formula, symmetry, functional, V/N [Å³/atom], experiment
cubic tantalum monoboride, #225, WC, 11.9, TaB (Cmcm): volume 11.21 Å³/atom (diffraction)
hexagonal AlMgY, #189, GGA-PBEsol, 22.8, -